Band gap: theory against experiment

BiOCl (P4/nmm): calculated: WC 2.58 eV; TPSS 2.65 eV; PBE 2.62 eV; LDA 2.53 eV; GW (G₀W₀@PBE) 3.60 eV | experiment: 3.4 eV; 3.23 eV (powder, diffuse reflectance)
K2Pb3(CO3)3F2 (P63/mmc): calculated: HSE06 4.64 eV; r2SCAN+rVV10 3.88 eV; PBE+D3(BJ) 3.37 eV | experiment: 4.32 eV (optical gap, powder, UV-vis diffuse reflectance)
CaFeOS (P63mc): calculated: PBEsol+U+V (U and V by linear response) 2.84 eV; PBE 0.00 eV; r2SCAN 0.67 eV; HSE06 2.56 eV; GW (G₀W₀@r2SCAN) 1.43 eV | experiment: 1.43 eV (polar hexagonal layered, CaZnOS type, powder, diffuse reflectance UV-visible spectroscopy)
D022-TiGa3: calculated: PBE 0.00 eV; PBEsol 0.00 eV; LDA 0.00 eV; PBE+rVV10L 0.00 eV; r2SCAN 0.00 eV | experiment: 0 eV (tetragonal, a metal, no gap)
Ba2Mn2Sb2O (P63/mmc): calculated: HSE06 1.33 eV; AM05 0.00 eV; PBEsol 0.00 eV; PBE 0.00 eV; r2SCAN 0.79 eV | experiment: 0.59 eV (single crystal, transport gap)
Ba2ZnS3 (Pnma): calculated: GW (G₀W₀@r2SCAN) 3.19 eV; r2SCAN 2.37 eV; r2SCANh 2.95 eV; HSE06 2.94 eV; PBE 2.02 eV | experiment: 3.18 eV (powder, optical absorption spectrum)
V5Si3 (I4/mcm): calculated: PBE 0.00 eV; r2SCAN 0.00 eV; HSE06 0.00 eV; PBEsol 0.00 eV; LDA 0.00 eV | experiment: 0 eV (metallic, no gap)
EuPt4Ge12 (Im-3): calculated: r2SCAN 0.00 eV | experiment: 0 eV (filled skutterudite, a metal, no gap)
ThAl3 (P63/mmc): calculated: LDA 0.00 eV; PBEsol 0.00 eV; r2SCAN+SOC 0.00 eV; r2SCAN 0.00 eV; r2SCAN+rVV10 0.00 eV | experiment: 0 eV (a metal, no gap)
Na4MgGe2Se6 (C2): calculated: r2SCAN 2.32 eV; PBEsol 1.88 eV; LAK 2.63 eV; HSE06 2.85 eV; M05 3.82 eV | experiment: 2.53 eV (UV-vis-NIR diffuse reflectance)
β-BiI: calculated: HSE06 1.22 eV; vdW-DF-cx 0.70 eV; PBEsol 0.66 eV; GW (G₀W₀@PBEsol) 1.32 eV; PBE 0.71 eV | experiment: 0.09 eV (ARPES); 0.12 eV (at 316 K, by angle-resolved photoemission, on a single crystal); 0.14 eV (ARPES on cleaved)
rutile NiF2: calculated: GW (G₀W₀@r2SCAN) 6.52 eV; PBE0 6.76 eV; PBEsol 1.09 eV; PBE 1.35 eV; HSE06 5.98 eV | experiment: 9.0 eV
L12 TiRh3: calculated: PBE 0.00 eV; HSE12s 0.00 eV; PBE+SOC 0.00 eV; r2SCAN 0.00 eV; HSE06 0.00 eV | experiment: 0 eV (a metal, no gap)
β-AgI (P63mc): calculated: r2SCAN 1.86 eV; PBEsol 1.23 eV; PBE 1.37 eV; LDA 1.09 eV; PBE0 3.20 eV | experiment: 2.8 eV (wurtzite, 300 K)
TlS (C2): calculated: HSE06 1.74 eV; r2SCAN+rVV10 1.30 eV; r2SCAN 1.37 eV | experiment: 0.9 eV (thermal gap from electrical transport)
CsSn2Br5 (I4/mcm): calculated: HSE06 3.09 eV; r2SCAN 2.70 eV; TASK 3.43 eV; PBEsol 2.28 eV; PBE 2.43 eV | experiment: 3.3 eV (optical gap, powder, diffuse reflectance)